First-principles data

Calculations on CuLiF$_2$ (P4/mmm) with PET-MAD-S 1.6 (machine-learned potential) yield a volume of 10.3 Å³/atom.

Calculations on SbCoO$_3$ (R3) with PBE+U yield a volume of 12.2 Å³/atom.

Calculations on GeSi$_2$O$_6$ (C2) ((001) biaxial strain, ε = -3%) with CHGNet 0.3.0 (machine-learned potential) yield a volume of 13.2 Å³/atom.

Calculations on Cd$_4$SnS$_4$Se (I$\bar{4}$m2) with PET-OMAD-S (machine-learned potential) yield a volume of 27.0 Å³/atom.

With r2SCAN, we obtain for tantalum digermanide (P6$_2$22) ((10$\bar{1}$0) biaxial strain, ε = -4.5%) a volume of 15.1 Å³/atom. As measured, unstrained TaGe2 (P6222) has a volume of 15.79 Å³/atom (diffraction).

Calculations on CdCoO$_3$ (Pnma) with SevenNet-l3i5 (machine-learned potential) yield a volume of 11.1 Å³/atom.

With PBE, we obtain for BaK$_2$Si$_4$ (Ima2) ((001) biaxial strain, ε = +0.75%) a volume of 31.1 Å³/atom.

With PET-OMAD-S (machine-learned potential), we obtain for VPt2Si3 (Pmc21) a volume of 14.1 Å³/atom.

With LDA, we obtain for potassium hexachloroniobate(V) (F$\bar{4}$3m) ((001) biaxial strain, ε = +2.4%) a volume of 27.1 Å³/atom.

With MACE-MPA-0+D3(BJ) (machine-learned potential), we obtain for titanium orthosilicate (I4$_1$md) a volume of 9.1 Å³/atom.

Calculations on CuCr2Se4 (Fd-3m) with PBEsol yield a volume of 19.1 Å³/atom. In experiments on it, the volume is 19.72 Å³/atom (293 K, diffraction).

With PBE, we obtain for ordered Nb$_{0.5}$Ta$_{0.5}$Si (Pmm2) (at 2.5 GPa) a volume of 15.6 Å³/atom.

Calculations on ordered MgGe$_{0.5}$Si$_{0.5}$O$_3$ (R3) ((0001) biaxial strain, ε = +0.5%) with rigid-ion Morse (force field) yield a volume of 9.7 Å³/atom.

Calculations on GeSi3 (P3m1) (at 1 GPa) with SevenNet-l3i5 (machine-learned potential) yield a volume of 21.0 Å³/atom.

Calculations on LiICl$_2$ (R$\bar{3}$m) with PET-OMat-S+D3(BJ) (machine-learned potential) yield a volume of 31.2 Å³/atom.

With MACE-MPA-0 (machine-learned potential), we obtain for In$_2$GeHfO$_7$ (Cm) ((001) biaxial strain, ε = -1.5%) a volume of 14.4 Å³/atom.